Calculated properties

Task: estimate the r²SCAN result for Y<sub>5</sub>Ni<sub>2</sub>Pt in I4/mcm.
Answer: V/N 23.1 Å^3/atom

Q: What does r²SCAN give for Li4PbRhO6 in C2?
A: The V/N is 10.1 Å^3/atom.

Task: estimate the r²SCAN+rVV10 result for C<sub>6</sub>H<sub>8</sub>Cl<sub>2</sub>O<sub>4</sub>Pb<sub>2</sub> in P2<sub>1</sub>/c.
Answer: V/N 11.2 Å^3/atom
In experiments on it, the volume is 11.44 Å³/atom (296 K, diffraction).

Q: What does r²SCAN give for NbGa in Cmcm?
A: The V/N is 16.5 Å^3/atom.

Q: What does r²SCAN+rVV10 give for InSb2Se in Cm?
A: The V/N is 28.6 Å^3/atom.

Q: What does r²SCAN give for Ta<sub>8</sub>Pt in Fmmm?
A: The V/N is 17.6 Å^3/atom.

Task: estimate the r²SCAN+U result for Ba<sub>3</sub>CoScO<sub>6</sub> in R-3c.
Answer: V/N 14.9 Å^3/atom

Task: estimate the r²SCAN result for Sr<sub>2</sub>AgIn<sub>4</sub>Al<sub>3</sub> in P-4m2.
Answer: V/N 25.2 Å^3/atom

Task: estimate the r²SCAN result for ScWB<sub>2</sub> in P2/c.
Answer: V/N 11.2 Å^3/atom

Q: What does r²SCAN give for Ti6Fe5Ni in Cmmm?
A: The V/N is 13.2 Å^3/atom.

Task: estimate the r²SCAN result for Ti<sub>5</sub>WMn<sub>6</sub> in Cmmm.
Answer: V/N 13.3 Å^3/atom

Q: What does r²SCAN give for BaSrMgGa in F-43m?
A: The V/N is 34.8 Å^3/atom.

Q: What does r²SCAN+U give for monoclinic K2PuSnBr8 in P2/m?
A: The V/N is 37.8 Å^3/atom.

Task: estimate the r²SCAN+rVV10 result for CuAuSe<sub>2</sub> in C2/m.
Answer: V/N 20.6 Å^3/atom

Task: estimate the r²SCAN+U result for K<sub>2</sub>Ni<sub>2</sub>TeO<sub>6</sub> in C2/m.
Answer: V/N 13.6 Å^3/atom

Task: estimate the r²SCAN result for Y<sub>2</sub>Ir<sub>2</sub>Sn in C2/c.
Answer: V/N 21.6 Å^3/atom